KLiCd3O4 [Cm] | GW (G0W0@r2SCAN) | theoretical minimum direct band gap 1.871 eV
cubic BaZrO₃, under biaxial strain of -3% in the (110) plane | DFT (PBEsol) (remark: without LO-TO splitting) | highest optical phonon frequency at Γ 604 cm^-1 [measured: unstrained BaZrO3 (cubic perovskite, Pm-3m): highest zone-centre phonon 516 cm⁻¹ (single crystal, infrared reflectivity with Kramers-Kronig analysis)]